DFT results

Q: What does HISS give for CuBS2 in I-42d (+2.25% biaxial strain in the (100) plane)?
A: The computed E_gap is 3.41 eV.
Experiment gives unstrained CuBS2 (I-42d) a band gap of 3.61 eV (powder, UV-Vis diffuse reflectance).

Q: What does TPSSh give for Sr2AgSb in #166 (remark: doubtful: the step to a band edge, which was taken from another method's bands, may not hold here)?
A: The computed E_gap is 0.39 eV.

Q: What does SCAN+rVV10 give for CdBe4S2Se3 in Imm2 (-3% uniaxial strain along [010])?
A: The computed E_gap is 2.33 eV.

Q: What does DFT-PBEsol give for GaAlN2 in #166 (12 GPa)?
A: The computed E_gap is 2.62 eV.

Q: What does DFT-HSE06 give for Sr3MgO4 in Cmmm?
A: The computed E_gap is 4.77 eV.

Task: estimate the r2SCAN0 result for Lu7InO12 in #6.
Answer: computed E_gap 5.12 eV

Task: estimate the LAK result for InAl3P3Sb in #25.
Answer: computed E_gap 1.52 eV

Q: What does rVV10 give for AgSe in #12?
A: The computed E_gap is 0.00 eV.

Q: What does DFT-PBEsol give for PtCoCuAl2 in #8?
A: The computed E_gap is 0.00 eV.

Q: What does DFT-HSE06 give for NbMoRhAl5 in Pmm2?
A: The computed E_gap is 0.00 eV.

Q: What does DFT-HSE06 give for SrMgYWO6 in #8?
A: The computed E_gap is 0.00 eV.

Q: What does HISS+SOC give for Pt3Al in #221 (-1.6% biaxial strain parallel to (110))?
A: The computed E_gap is 0.00 eV.

Task: estimate the HSE12 result for ZnGa4P4S in R3m.
Answer: computed E_gap 2.53 eV

Q: What does DFT-HSE06 give for Pd3RuSi8 in Pm-3m?
A: The computed E_gap is 0.00 eV.

Q: What does BLYP give for TaNb2N3 in Amm2?
A: The computed E_gap is 0.00 eV.

Task: estimate the DFT-PBEsol result for Zr3N2O3 in Cmcm.
Answer: computed E_gap 2.77 eV

Task: estimate the DFT-r2SCAN result for LaNi2Al3 in #191.
Answer: computed E_gap 0.00 eV

Q: What does DFT-HSE06 give for PtCu in Pmma?
A: The computed E_gap is 0.00 eV.

Q: What does DFT-HSE06 give for ZnRuAs in #129?
A: The computed E_gap is 0.00 eV.

Task: estimate the DFT-HSE06 result for Sc3InN4 in #139 (-2% [001] uniaxial strain).
Answer: computed E_gap 1.67 eV

Q: What does HISS+SOC give for HfNbV4 in #216?
A: The computed E_gap is 0.00 eV.

Task: estimate the DFT-HSE06 result for Ag4S3O3 in P1 (+2% biaxial strain in the (100) plane).
Answer: computed E_gap 0.76 eV

Task: estimate the GW (G0W0@r2SCAN) result for Ba3Y4O9 in #146.
Answer: computed E_gap 5.03 eV
Experimentally, Ba3Y4O9 (R3) has a band gap of 5.59 eV (powder, diffuse reflectance).

Q: What does PBEsol+D3(BJ) give for GaAl3As4 in #8?
A: The computed E_gap is 1.12 eV.
Experimentally, Ga0.25Al0.75As (alloy, F-43m) has a band gap of 2.0 eV (300 K, indirect, Schottky barrier photoresponse).